Simulation summary

## Nb2Mo2O11 (Pmn21), neutral O vacancy, O-rich
r2SCAN results
E_form: 2.6 eV

## Ca2NiAu (Pmmn)
r2SCAN results
net spin moment: 0.0 μ_B/atom

## ordered Mg0.2Cd0.4Zn0.4Se (I-4m2, No. 119)
r²SCAN+rVV10 results
incompressibility: 58 GPa

## Sr2Na3SbO6(113) surface (Fddd, No. 70)
r2SCAN results
surface energy: 0.8 J/m^2

## domeykite (tricopper arsenide), (110) face
r2SCAN results
vacuum work function: 4.5 eV

## La2SiO3S2 (I4/m)
PBEsol ΔSCF, scaled to measurement results
estimated position of the lowest-energy 4f–5d absorption of trivalent cerium: 3.23 eV

## NbO5As (P4/n, No. 85)
r²SCAN+D4 results
incompressibility: 63 GPa

## Ca2SbI (R-3m)
HSE06 results
calculated Eg^dir: 2.17 eV

## BiYO2Cl2 (P4mm, No. 99)
r2SCAN results
formation enthalpy: -2.4 eV/atom

## AlSi12C12NH (P-3m1, No. 164)
HSE06 results
calculated band-gap energy: 1.2 eV

## InCdLiI4 (Pnma, No. 62)
r2SCAN results
calculated band-gap energy: 2.3 eV

## Al4GaCoZr (P4/mmm, No. 123)
r2SCAN results
formation enthalpy: -0.5 eV/atom

## Sc2Ga4O9 (P-3c1)
HSE06 results
calculated Eg^dir: 5.67 eV
calculated band gap with SOC: 5.53 eV

## lithium borocarbide (LiBC) (P-6m2, No. 187)
r2SCAN results
net spin moment: 0.0 μ_B/atom

## CoIr3Ga2Al2 (Pn-3m)
r2SCAN results
atomic volume: 13 Å³ per atom

## Sn3As2Te2S4 (R-3m, No. 166), interstitial H (H_i)
a hydrogen-like model (on r²SCAN+rVV10's band mass) results
remark: a hydrogen-like estimate
trap depth of the deepest defect level, relative to the nearest band edge: 0.00 eV
acceptor ionisation energy (EA − EV): 0.00 eV

## Zr3Ti3W4S20 (P3)
r²SCAN+rVV10 results
formation enthalpy: -1.3 eV/atom

## MoTaHf2C4 (R-3m, No. 166)
r2SCAN results
atomic volume: 12 Å³ per atom

## AuPt5Ni26Ge29Si2B (Pm, No. 6)
r2SCAN results
net spin moment: 0.0 μ_B/atom

## WSeS (P-6m2)
HSE06+D3 results
net spin moment: 0.0 μ_B/atom

## ordered Hf5Ta0.5Nb0.5Si10As2(100) surface (P-1, No. 2)
the study of adsorption in HSE06+D4 (starting from r²SCAN's structures) results
E_ads(H) from HSE06+D4: -0.53 eV
adsorption energy E_ads of OH calculated using HSE06 with the D4 dispersion correction: 0.12 eV
E_ads(H) − E_ads(OH) (HSE06+D4): -0.65 eV

## Al8ZnPd4Ni6Hf (I-4, No. 82)
r2SCAN results
formation enthalpy: -0.7 eV/atom

## RuPtSn2 (P-3m1), (10-10) surface
r2SCAN results
surface energy: 1.2 J/m^2

## ZnCdSiO4 (Pnma, No. 62)
r2SCAN results
elastic shear modulus: 46 GPa
Young modulus: 123 GPa